Benchmark for C6H8Cl4N4Pt (C2/c)

Volume
- calculated, r2SCAN+rVV10: 12.63 Å³/atom
- measured: 12.89 Å³/atom (120 K, diffraction)